Computed values

(10-10)-oriented rhombohedral Ti₂CN surface (R-3m, #166), 4.4-Å-thick slab; DFT (PBE); electron work function 4.2 eV
monoclinic ordered H₂Cd₀.₅Zn₀.₅O₂ (P2/m, #10); rev-vdW-DF2; average volume per atom 9 Å3/atom
trigonal ordered MoS₁.₅Te₀.₅ (P3m1, #156); PBE+D3(BJ); unit-cell parameter a 3.229 Å; c 12.45 Å
PtPd3Ni2Si3 (Amm2), (010) surface, 21.1 Å film; DFT-LDA; near-Fermi-level density of states (DOS, window half-width ≈ 0.2 eV) 0.260 states/eV per atom
schafarzikite-type NiSb₂O₄, Sb-site Ge, site fraction 1/8; DFT (PBEsol) (remark: not the ground state); c 5.929 Å; average bond length at the dopant site (3 nearest neighbors) 1.922 Å; per-atom volume change ΔV/V0 -2.532 %
trigonal ordered W₀.₅Mo₀.₅Se₂ (P-3m1, #164), neutral Se antisite on the W site, relative to the pure elements, supercell of 36 atoms; DFT (PBE) (remark: doubtful: it includes the strain energy of another functional's geometry); formation energy E_f 4.9 eV
rhombohedral LaAlO₃, Al-site Fe, site fraction 1/8; DFT (PBEsol); theoretical largest eigenvalue gap in the neighborhood of the Fermi level 1.168 eV; theoretical energy separation between the highest filled and lowest empty states 0.000 eV; vs experiment: undoped LaAlO3 (perovskite, R-3c): band gap = 5.6 eV
Ti2HfCN2 (C2); DFT (r2SCAN); unit-cell parameter a 5.351 Å; b lattice parameter 9.319 Å; c 3.103 Å; theoretical density 8.278 g/cc; avg. NN distance rNN 2.147 Å; average distance from Hf to its 6 nearest neighbors 2.216 Å
tetragonal ordered Sc₀.₈In₀.₂N (I4/m, #87), In-site Al, site fraction 1/4; HSE03; theoretical largest eigenvalue gap in the neighborhood of the Fermi level 1.639 eV; theoretical energy separation between the highest filled and lowest empty states 1.639 eV
(110)-oriented beta-SiC surface, 9.3 Å film with H-terminated surfaces; hybrid DFT (HSE06); CBM depth below vacuum 2.7 eV
(100)-oriented Pt2Mo-type VNi₂ surface (Immm, #71), 6.2-Å-thick slab; rev-vdW-DF2; near-Fermi-level density of states (DOS, window half-width ≈ 0.2 eV) 1.215 states/eV per atom
orthorhombic Ta₃Ti₅Si₈ (Pmm2, #25); DFT (PBE); near-Fermi-level density of states (DOS, window half-width ≈ 0.4 eV) 0.593 states/eV per atom
TaRuNiAl (P4mm), (110) surface, 4.3 Å film; DFT (PBEsol); electron work function 4.6 eV
monoclinic B₂NP (Cm, #8), N-site O (site 2 of 3), site fraction 1/6; LAK (remark: doubtful: it includes the strain energy of another functional's geometry); substitutional energy -0.5 eV
MgZnO2 (P4/mmm), neutral F interstitial, 32-atom cell, from the pure elements; SevenNet-l3i5 (machine-learned potential); formation energy E_f 1.0 eV
trigonal Ge₂Si (P3m1, #156), neutral Ge antisite on the Si site (site 4 of 4), 48-atom cell, Ge-rich growth conditions; DFT (PBEsol) (remark: doubtful); formation energy E_f 0.1 eV
C15 SrPt₂, neutral interstitial O atom, 24-atom cell, Pt-rich growth conditions; DFT (PBE); formation energy E_f -0.4 eV
hexagonal TaNbVN₃ (P-6, #174); PET-OMat-S (machine-learned potential); average volume per atom 11 Å3/atom
M'-YTaO₄ (P2/c, #13); DFT (r2SCAN); theoretical largest eigenvalue gap in the neighborhood of the Fermi level 4.505 eV; theoretical energy separation between the highest filled and lowest empty states 4.505 eV; vs experiment: optical gap = 5.1 eV (at an unstated temperature, from absorption and luminescence, on a powder)
bcc Fe (Im-3m); DFT (PBE); near-Fermi-level density of states (DOS, window half-width ≈ 0.4 eV) 0.916 states/eV per atom; highest spin magnetic moment among all atomic sites 2.299 μB; vs experiment: ordered moment = 2.2 μB (bcc, for Fe, 0 K, neutron diffraction)
hcp Ru (P63/mmc), (10-10) surface, 7.0 Å film; PET-OMAD-S (machine-learned potential); surface formation energy 3.2 J m-2
orthorhombic ScTaO₄ (Cmc2₁, #36); DFT (r2SCAN) (remark: doubtful: it includes the strain energy of another functional's geometry); formation energy per atom -3.4 eV per atom
orthorhombic LaPd₂As₂ (Fmmm, #69); DFT (r2SCAN); near-Fermi-level density of states (DOS, window half-width ≈ 0.4 eV) 0.318 states/eV per atom
L12 Ni₃Fe; DFT (PBE); near-Fermi-level density of states (DOS, window half-width ≈ 0.2 eV) 0.766 states/eV per atom; spin polarisation of the electronic states near the Fermi level -60.83 %; highest spin magnetic moment among all atomic sites 2.899 μB; vs experiment: ordered moment = 2.99 μB (Cu3Au type, for Fe, ordered state)
ZrGeO4 (I41/a), neutral O vacancy, 24-atom cell, from the pure elements; MACE-MPA-0 (machine-learned potential); formation energy E_f 4.0 eV
IrPtSi2 (P21/m); PW91; near-Fermi-level density of states (DOS, window half-width ≈ 0.2 eV) 0.142 states/eV per atom
monoclinic ordered In₀.₇₅Al₀.₁₂₅Ga₀.₁₂₅P (Pm, #6); DFT (r2SCAN) (remark: doubtful: it includes the strain energy of another functional's geometry); ΔH_mix relative to In₃AlP₄ (R3m) and In₃GaP₄ (R3m) 0.369 meV/atom
FeS (P4/nmm), sheet, 5 layers; r2SCAN+rVV10 (remark: doubtful); cleavage energy Ecl 0.5 J m-2
monoclinic Sn₂PbSiGe₄ (Pm, #6), Sn-site Bi (next to 4 Ge), 12.5% Bi-doped; DFT (r2SCAN); near-Fermi-level density of states (DOS, window half-width ≈ 0.4 eV) 0.195 states/eV per atom
rhombohedral LaYGeI₂ (R3m, #160); PBE+D3(BJ); unit-cell parameter a 4.311 Å; c 31.72 Å; theoretical density 5.408 g/cc; avg. NN distance rNN 3.057 Å; average interlayer spacing 10.57 Å
HfPtGe2 (Pmn21), (100) surface, 5.8 Å film; DFT (PBE); surface formation energy 1.3 J m-2
hexagonal CaPd₅ (P6/mmm, #191), Ca-site Ti, (0001)-oriented, in-plane biaxial strain of +1.6%, 1 of 6 sites doped; MACE-MPA-0 (machine-learned potential); substitutional energy 1.6 eV